Simulation summary

Within PBEsol, the (110) surface of Ir5CuAl4 (P4/mmm) (6.3 Å film) is found to have a WF of 5.12 eV.
Within r2SCAN, the (001) facet of ReAl12 (Im-3, cubic) (7.5-Å-thick slab) is found to have a γ_surf of 1.24 J/m^2.
Within r2SCAN+rVV10, the Au_Pd defect (site 2 of 2) in TiPd3 (I4/mmm, tetragonal) (1 out of 24) is found to have a density of electronic states g(E) within roughly 0.4 eV on either side of the Fermi level of 0.524 states/eV per atom.
The In_Zn defect in Cu2ZnSiSe2Te2 (C2, monoclinic) (25% In substitution) was studied in DD-PBE0 (remark: doubtful), where its calculated maximum gap around the Fermi energy equals 0.383 eV, its net spin magnetization integrated over the cell equals 0.000 μB and its maximum spin magnetic moment on a single atom equals 0.000 μB.
Within r2SCAN, the (110) facet of Mn2AgAl3 (P4/mmm, tetragonal) (7.8-Å-thick slab) is found to have a spin polarization near the Fermi level of -29.65 % and a maximum spin magnetic moment on a single atom of 3.805 μB.
Within PET-OMat-S (machine-learned potential), CaPdAuGa2 (P4/nmm, tetragonal) is found to have an isotropic shear modulus μ (Hill approximation) of 15.69 GPa, a VRH Young's modulus of 43.90 GPa, a second-order elastic constant C11 of 81.23 GPa, a second-order elastic constant C12 of 58.00 GPa, a second-order elastic constant C13 of 75.60 GPa and a second-order elastic constant C33 of 104.8 GPa.
V9Mo (C2/m, monoclinic) was studied in PBEsol, where its mean atomic volume equals 13.2 Å^3/atom.
The Ti_In defect in InAl4P2As3 (I-4m2, tetragonal) (1 out of 5) was studied in GW (G0W0@r2SCAN), where its calculated HOMO-LUMO energy gap ΔEHL equals 0.741 eV.
Within r2SCAN, BaAu3In3 (Pmmn) is found to have a mean atomic volume of 24.3 Å^3/atom.
Within PET-OMat-S+D3(BJ) (machine-learned potential), AlB2PAs2 (Imm2) is found to have a formation energy from the elements of -0.13 eV atom⁻¹.
The Pt_Cu^{0} defect (site 1 of 3) in Sc6PtCu5 (Cmmm, orthorhombic) (36-atom host supercell, chemical potentials taken from the elemental phases) was studied in PBEsol, where its ΔEf equals -1.97 eV.
The Cr_Ti^{0} defect in Cr2TiHf2N5 (R-3m, rhombohedral) (40-atom host supercell, chemical potentials taken from the elemental phases) was studied in PBEsol, where its ΔEf equals 2.89 eV.
The V_S^{0} defect (site 1 of 4) in MgZn7S4Se4 (P3m1, trigonal) (48-site supercell) was studied in HSE06, where its calculated maximum gap around the Fermi energy equals 2.346 eV and its calculated HOMO-LUMO energy gap ΔEHL equals 2.346 eV.
Within TM, a (001) surface slab of ScZnIn2 (~7 Å thick ({0001} of the parent hexagonal lattice), outermost In replaced by Ga) is found to have a WF of 3.83 eV.
V2WSi2 (P4/mbm, tetragonal) was studied in HSE06, where its calculated band gap Eg equals 0.00 eV.
The (010) facet of CaSn2Se3 (C2/m, monoclinic) (19.0-Å-thick slab) was studied in LDA (remark: doubtful: it includes the strain energy of another functional's geometry), where its γ_surf equals 0.60 J/m^2.
Within TPSS, the Ir_Ta defect in wolframite InTaO4 (P2/c, monoclinic) (1 out of 4) is found to have a net spin magnetization integrated over the cell of 2 μB and a maximum spin magnetic moment on a single atom of 1.056 μB.
The (100) facet of KAgF3 (Pnma, orthorhombic) (6.2-Å-thick slab) was studied in AM05, where its WF equals 6.19 eV.
Within HSE06, the (001) facet of orthorhombic antiperovskite Ba3GeO (3.7-Å-thick slab) is found to have a γ_surf of 0.50 J/m^2.
Within r2SCAN, NaBa3NbO6 (R-3c, rhombohedral) is found to have a lattice parameter along the a axis of 10.30 Å and a lattice parameter c of 11.92 Å. Measurements on NaBa3NbO6 (R-3c) find a = 10.266, c = 11.953 Å (Guinier-Simon X-ray powder diffraction).
The (100) facet of BaSrZr2O6 (I-42m, tetragonal) (8.7-Å-thick slab) was studied in TPSS, where its CBM depth below vacuum equals 2.00 eV.
Within HSE06, a neutral Al-on-Sb antisite in Al5P4Sb (I-4) (40-atom cell, from the pure elements) is found to have a ΔEf of 3.34 eV.
Within HSE06, the O_i^{0} defect in Pb2SnS2Se (Pm, monoclinic) (24-atom host supercell, chemical potentials taken from the elemental phases) (remark: doubtful: it includes the strain energy of another functional's geometry) is found to have a ΔEf of -0.76 eV.
Within PBEsol, the (11-20) facet of SrZn2In (R3m, rhombohedral) (4.4-Å-thick slab) is found to have a γ_surf of 0.78 J/m^2.